DFT results

With optB86b-vdW, we obtain for ZnAl [Cmmm, #65] an atomic volume of 16.4 Å^3/atom.
Calculations on Pt3Pd4NiSi8 [Pm, #6] with MACE-MPA-0 (machine-learned potential) yield an atomic volume of 14.6 Å^3/atom.
With DFT-PBE, we obtain for octalithium plumbate [R-3, #148] (ε = +1.6% along [0001], all other strain components zero) a conduction-band effective mass of 0.65 m_0.
With SevenNet-l3i5 (machine-learned potential), we obtain for Ba2ZrRuO6 [Fm-3m] (remark: without LO-TO splitting) a top zone-centre optical mode of 739 1/cm.
Calculations on Cd3HgTe4 [Cm] (-1.5% biaxial strain in the (010) plane) with HSE06@PBE yield a computed electronic band gap of 1.03 eV. Measurements on Cd0.75Hg0.25Te (alloy, F-43m) find an optical gap of 1.15 eV (film, electrodeposited as x = 0.72, annealed at 300 C with Hg loss, optical absorption).
Calculations on CuCrO2 [C2/m] (+1% biaxial strain in the (001) plane) with CHGNet 0.3.0 (machine-learned potential) (remark: doubtful) yield an atomic volume of 11.6 Å^3/atom. In the lab, unstrained CuCrO2 (R-3m) shows a volume of 10.91 Å³/atom (diffraction).
With EAM (force field), we obtain for CuAl7 [C2/m, #12] (at p = 1.5 GPa) an atomic volume of 14.6 Å^3/atom.
With PET-OMAD-S (machine-learned potential), we obtain for SnSi5Ge6 [Pm] a formation energy from the elements of 0.04 eV atom⁻¹.
With DFT-r2SCAN, we obtain for Sr2TiIrO6 [P4/mbm] (remark: doubtful: it includes the strain energy of another functional's geometry) a formation energy from the elements of -2.67 eV atom⁻¹.
Calculations on TiVGe4 [F222, #22] with PET-OMAD-S (machine-learned potential) yield a bulk modulus K of 127 GPa.
Calculations on Rb4TiPtBr12 [P-3m1, #164] ((0001) biaxial strain, ε = -0.8%) with DFT-PBEsol yield an atomic volume of 31.6 Å^3/atom.
Calculations on Co4Pd [Cmcm] (+3% uniaxial strain along [100], other dimensions held) with SevenNet-l3i5 (machine-learned potential) yield a strain energy per atom of 8.912 meV atom⁻¹ and a uniaxial stress (tension positive) of 7.522 GPa.
Calculations on TiTaNbCo9 [P4mm] (+2% biaxial strain in the (001) plane) with PW91 yield an atomic volume of 12.0 Å^3/atom.
With DFT-PBE, we obtain for PtPdSi2 [Pmc2_1, #26] (+3.6% biaxial strain parallel to (010), zero out-of-plane strain) an average DOS within approximately ±0.2 eV of the Fermi level of 0.265 states/eV per atom.
With MACE-MPA-0 (machine-learned potential), we obtain for CuZnO2 [P3m1, #156] (remark: without LO-TO splitting) a top zone-centre optical mode of 498 1/cm.
Calculations on lanthanum pyrosilicate [Fd-3m, #227] (ε = -2.4% along [001], all other strain components zero) with DFT-PBE yield an average nearest-neighbour interatomic distance of 1.958 angstrom, a minimum distance from La to its nearest neighbors of 2.163 angstrom and a longest La bond length in the first coordination shell of 2.163 angstrom.